First-principles data

PET-MAD-S 1.6 (machine-learned potential) predicts that monoclinic Al2NAs (Cm, no. 8) has a ΔEf of -0.74 eV atom⁻¹.

When unstrained BaTiO3 (Pm-3m) is measured, the volume is 12.86 Å³/atom (diffraction). MACE-MPA-0 (machine-learned potential) predicts that cubic BaTiO3 (Pm-3m, no. 221) (-0.8% (001) biaxial strain) has a V/N of 13.0 A^3/atom.

DFT (PBE) predicts that rhombohedral gallium aluminum phosphide (GaAlP2) (R3m, no. 160) (at the lattice parameters of InAlP2) has a lowest zone-centre optic mode frequency (negative when imaginary) of 102.5 cm^-1.

SevenNet-0 (machine-learned potential) gives cubic barium strontium titanium oxide (BaSrTi2O6) (Fm-3m, no. 225) a longitudinal wave speed cL in a polycrystal of 7.366 km s⁻¹, an isotropic aggregate VS of 4.273 km s⁻¹ and a Debye temperature derived from elastic moduli of 604.9 K.

DFT (PBE) gives rhombohedral Ga3Al2NAs4 (R3m, no. 160) a crystal density of 4.499 g cm⁻³, a mean nearest-neighbour distance of 2.329 Å, a unit-cell edge length a of 3.922 Å, a lattice parameter c of 47.95 Å and an average distance from the N site to its 4 nearest neighbors of 2.230 Å.

HSE06@PBE predicts that tetragonal aluminum indium antimonide (AlInSb2) (P-4m2, no. 115) (under uniaxial strain of +0.75% in the [001] direction) has a calculated smallest valence-to-conduction band gap at the same k-point of 1.307 eV.

DFT (PBEsol) predicts that cubic tin germanide (SnGe) (F-43m, no. 216) (under an applied pressure of 4 GPa) has a V/N of 26.7 A^3/atom.

PBE+U gives orthorhombic potassium manganese zirconium fluoride (KMnZrF7) (Cmcm, no. 63) a V/N of 15.5 A^3/atom.

Experimentally, TiCo2Al (Fm-3m) has an ordered moment of 0.35 μB (for Co). rSCAN predicts that tetragonal intermetallic TiCo2Al (P4/mmm, no. 123) has a density of states N(E) averaged over approximately EF ± 0.2 eV of 0.308 states/eV per atom, a mean magnitude of the group velocity on the Fermi surface of 4.347 10⁵ m/s, a spin polarization near the Fermi level of 94.56 % and a highest spin magnetic moment among all atomic sites of 0.859 μB.

DFT (PBEsol) predicts that orthorhombic titanium niobium germanide (Ti5Nb5Ge6) (Amm2, no. 38) (under uniaxial strain of +2.4% in the [100] direction) has a longest Ge bond length in the first coordination shell of 3.207 Å and a mean transverse normal strain of -0.389 %.

optB88-vdW gives tetragonal PbZrO2Se (P4/mmm, no. 123) (under an applied pressure of 7.5 GPa) (remark: doubtful) a hole effective mass (harmonic mean over directions) of 0.160 mₑ.

PET-OMAD-S+D3(BJ) (machine-learned potential) gives hexagonal indium gallium sulfide (InGaS2) (P63mc, no. 186) (remark: without LO-TO splitting) a highest optical phonon frequency at Γ of 335 cm^-1.